Ni3Sn4 (C2/m) by r²SCAN+D4 → isotropic shear modulus 57.3 GPa, tensile modulus (isotropic) 148 GPa, isotropic transverse contraction ratio 0.289, elastic tensor component C11 208 GPa, elastic tensor component C12 74.2 GPa, elastic tensor component C13 72.7 GPa [expt.: shear modulus 50 GPa (293 K, from Young's modulus and Poisson's ratio measured in compression), Young's modulus 133.3 GPa (monoclinic), Poisson's ratio 0.33 (static compression test)]
cubic AlSb by DFT (LDA) → isotropic shear modulus 30.3 GPa, tensile modulus (isotropic) 77.1 GPa, isotropic transverse contraction ratio 0.272, elastic tensor component C11 84.4 GPa, elastic tensor component C12 42.5 GPa, elastic tensor component C13 42.5 GPa [expt.: shear modulus 31.1 GPa (zincblende, isotropic polycrystal average), Young's modulus 83 GPa (polycrystal, 298 K), Poisson's ratio 0.26 (polycrystal, 298 K), C11 87.7 GPa (single crystal, 300 K), C12 44.27 GPa (single crystal, 300 K)]
HoVO₄ (holmium vanadium oxide) (No. 141) by DFT (LDA) → isotropic shear modulus 56.3 GPa, tensile modulus (isotropic) 151 GPa, isotropic transverse contraction ratio 0.342, elastic tensor component C11 292 GPa, elastic tensor component C12 61.2 GPa, elastic tensor component C13 98.1 GPa [expt.: C11 246.4 GPa]
chalcopyrite ZnSiP₂ by MS2 → isotropic shear modulus 59.9 GPa, tensile modulus (isotropic) 149 GPa, isotropic transverse contraction ratio 0.245, elastic tensor component C11 152 GPa, elastic tensor component C12 66.8 GPa, elastic tensor component C13 72.0 GPa
CaCu5-type LaNi5 (P6/mmm) by optB86b-vdW → isotropic shear modulus 61.9 GPa, tensile modulus (isotropic) 163 GPa, isotropic transverse contraction ratio 0.314, elastic tensor component C11 216 GPa, elastic tensor component C12 116 GPa, elastic tensor component C13 94.5 GPa [expt.: shear modulus 62.34 GPa (polycrystal, 0 K, resonant ultrasound), Young's modulus 162.8 GPa (0 K, resonant ultrasound), Poisson's ratio 0.31 (ultrasound), C11 190 GPa (hexagonal), C12 96.9 GPa (hexagonal), C13 84.8 GPa (hexagonal)]
B2 YMg (Pm-3m) by r²SCAN+D3 → isotropic shear modulus 25.9 GPa, tensile modulus (isotropic) 65.2 GPa, isotropic transverse contraction ratio 0.261, elastic tensor component C11 60.2 GPa, elastic tensor component C12 38.0 GPa, elastic tensor component C13 38.0 GPa [expt.: shear modulus 26.8 GPa (Voigt average from measured stiffnesses), C11 53.3 GPa, C12 36.4 GPa]
B4 Li2 O7 (No. 110) by PBE0 → isotropic shear modulus 44.7 GPa, tensile modulus (isotropic) 98.8 GPa, isotropic transverse contraction ratio 0.106, elastic tensor component C11 130 GPa, elastic tensor component C12 6.8 GPa, elastic tensor component C13 25.5 GPa [expt.: C11 128.4 GPa (single crystal, 298 K), C12 1.5 GPa (tetragonal), C13 30 GPa (single crystal)]
Ca2MgSi2O7 (P-421m) by AM05 → isotropic shear modulus 31.5 GPa, tensile modulus (isotropic) 84.2 GPa, isotropic transverse contraction ratio 0.337, elastic tensor component C11 136 GPa, elastic tensor component C12 88.3 GPa, elastic tensor component C13 45.8 GPa [expt.: C11 175 GPa (295 K, piezoelectric resonance), C13 66 GPa (295 K, piezoelectric resonance)]
NbRh₃ intermetallic (No. 221) by revPBE+D3 → isotropic shear modulus 173 GPa, tensile modulus (isotropic) 432 GPa, isotropic transverse contraction ratio 0.247, elastic tensor component C11 452 GPa, elastic tensor component C12 200 GPa, elastic tensor component C13 200 GPa
orthorhombic CaZrO3 (Pnma) by MS2 → isotropic shear modulus 91.8 GPa, tensile modulus (isotropic) 231 GPa, isotropic transverse contraction ratio 0.260, elastic tensor component C11 306 GPa, elastic tensor component C12 89.6 GPa, elastic tensor component C13 116 GPa [expt.: Young's modulus 180 GPa (ceramic)]
half-Heusler TiCoSb by LAK → isotropic shear modulus 85.9 GPa, tensile modulus (isotropic) 215 GPa, isotropic transverse contraction ratio 0.253, elastic tensor component C11 278 GPa, elastic tensor component C12 78.7 GPa, elastic tensor component C13 78.7 GPa [expt.: Young's modulus 196 GPa (half-Heusler, polycrystal, PEM)]
alpha-Sn (No. 227) by RPBE → isotropic shear modulus 20.1 GPa, tensile modulus (isotropic) 49.8 GPa, isotropic transverse contraction ratio 0.241, elastic tensor component C11 51.1 GPa, elastic tensor component C12 22.5 GPa, elastic tensor component C13 22.5 GPa [expt.: C11 69 GPa (inelastic neutron scattering), C12 29.3 GPa (semiconducting form); Sn (I41/amd): shear modulus 18 GPa (cast), Young's modulus 55 GPa (polycrystal, rolled), Poisson's ratio 0.33 (293 K, annealed)]